Crystal, Symmetry, Case, Method, Remark, Result, expt.
Sr2(O2)F2, C2/m, -, derived from a search for surface states (r2SCAN), may differ on a face or cut of like energy, "semi-local surface gap normalised to the bulk value, Eg,surf/Eg,bulk 96 %", -
rhombohedral La₆IrO₁₂, R3̄, -, r2SCAN+rVV10, -, crystal density 6.71 g/cm3; formation energy ΔEcp relative to the most competing phases -1 meV per atom; atomisation energy per atom 6.71 eV/atom, -
tetragonal MnCu₈, I4/mmm, -, r2SCAN+rVV10, -, G-modulus 56 GPa; Young's modulus E 149 GPa, -
Cu2InSe2S, Cc, -, HSE, -, heat of formation -0.43 eV/atom, -
monoclinic AgCdInPo₃, Cm, -, r2SCAN+rVV10, -, crystal density 7.19 g/cm3; formation energy ΔEcp relative to the most competing phases 49 meV per atom; atomisation energy per atom 2.59 eV/atom; Fermi-level density of states 0.01 per eV per atom, -
tetragonal Ga₂AsS, P4/mmm, -, r²SCAN, -, crystal density 5.63 g/cm3; formation energy ΔEcp relative to the most competing phases 310 meV per atom; atomisation energy per atom 3.18 eV/atom; Fermi-level density of states 0.22 per eV per atom, -
Zr4Os2C, Fd-3m, -, r²SCAN, -, surface energy γ of the lowest-energy face in its most stable termination 1.70 J/m^2, -
ZrGeTe3, Pnma, -, HSE, -, computed Eg (direct) 0.41 eV; computed Eg^SOC 0.26 eV, -
L21 Co₂TiGa (110) surface, -, -, r²SCAN, -, surface energy 2.30 J/m^2, -
CoAl4, Imma, "(010) surface, no spin", r²SCAN, -, work function 4.39 eV, -
MnWN2, Pbcm, -, "r2SCAN, by a search for non-collinear orders", -, M_tot (noncollinear) 0.00 μB per formula unit, -
tetragonal Sc₁₆RhAl₄₇, I4/mmm, -, r²SCAN, -, magnetic moment per atom 0.00 μB per atom, -
monoclinic TaBeGa (201̄) surface, C2/m, -, r²SCAN, -, surface energy 2.25 J/m^2, -
Sr4Ti3Nb2O15, R-3m, -, r²SCAN, -, crystal density 5.04 g/cm3; formation energy ΔEcp relative to the most competing phases 31 meV per atom; atomisation energy per atom 6.50 eV/atom, -
tetragonal Tl₄Mg₃F₁₀, I4/mmm, -, r²SCAN, -, V/N 14.7 A^3/atom, -
orthorhombic CuMg₂AlSe₄ (120) surface, Pmn2₁, -, r2SCAN+rVV10, -, surface energy 0.56 J/m^2, -
bcc Co, -, -, r²SCAN, -, heat of formation -0.01 eV/atom, "Co (β, fcc, Fm-3m): formation enthalpy 0.11 kcal/mol, or 0.00477 eV/atom (298 K, relative to α hexagonal Co)"
tetragonal ordered HgTe₀.₂₅Se₀.₇₅, I4̄2m, -, r2SCAN+rVV10, -, V/N 30.4 A^3/atom, -
A15 V₃Au, -, -, r²SCAN, -, V/N 14.6 A^3/atom, V3Au (Pm-3m): volume 15.57 Å³/atom (diffraction)
orthorhombic ZnSnAsP, I2₁2₁2₁, -, r2SCAN+rVV10, -, electron DOS mass 0.07 m_e; hole density-of-states effective mass 0.74 m_e; minimum interband spacing to the next-higher band over near-edge electron states 0.60 eV; m*e along the lightest axis 0.07 m_e; electron effective mass in the heaviest direction 0.07 m_e; magnitude of the exchange splitting of the conduction band edge 0.00 eV, -
rhombohedral CaNiO₂, R3̄m, -, r2SCAN+U, -, G-modulus 88 GPa; Young's modulus E 223 GPa, -
cubic Zr₆Cu₇Zn₁₆ (100) surface, Fm3̄m, -, r²SCAN, -, adsorption energy of intact NH₃ (r²SCAN) -1.08 eV, -
orthorhombic Mg₃Pd₅, Pbam, -, r²SCAN, -, crystal density 8.18 g/cm3; atomisation energy per atom 3.83 eV/atom; Fermi-level density of states 0.275 per eV per atom, -
Ca3FeRhO6, R-3c, (11-20) surface, r²SCAN, -, surface energy 1.06 J/m^2, -
monoclinic BiSb₂Se₂, C2/m, -, r2SCAN+D4, -, G-modulus 12 GPa; Young's modulus E 32 GPa, -
Hg8Cd3AuTe8S4, Cm, -, r2SCAN+rVV10, -, heat of formation -0.23 eV/atom, -
monoclinic Be₈GeSi₈Sb₁₅, C2, -, HSEsol, -, magnetic moment per atom 0.00 μB per atom, -
BaLa5Te8, I-4, temperature: 300, Boltzmann equation in r2SCAN+rVV10, -, average relative linewidth ⟨Γ/ω⟩ at 300 K from the r2SCAN phonon Boltzmann equation 1.80 %; fraction of the phonon thermal conductivity carried by interband tunneling at 300 K (r2SCAN BTE) 17.00 %, -
hexagonal GdPd₂Al₃, P6/mmm, -, r²SCAN, -, V/N 17.6 A^3/atom, volume 17.60 Å³/atom (diffraction)
double perovskite La₂FeCrO₆, P2₁/c, -, r2SCAN+U, -, crystal density 6.66 g/cm3; formation energy ΔEcp relative to the most competing phases 4 meV per atom, -
LuAlO3, Pnma, -, r²SCAN, -, crystal density 8.37 g/cm3; formation energy ΔEcp relative to the most competing phases 8 meV per atom; atomisation energy per atom 6.90 eV/atom, "density 8.34 g/cm³ (perovskite, single crystal)"
tetragonal DyCd₈, I4/mmm, -, r²SCAN, -, crystal density 8.85 g/cm3; formation energy ΔEcp relative to the most competing phases 25 meV per atom; Fermi-level density of states 0.31 per eV per atom, -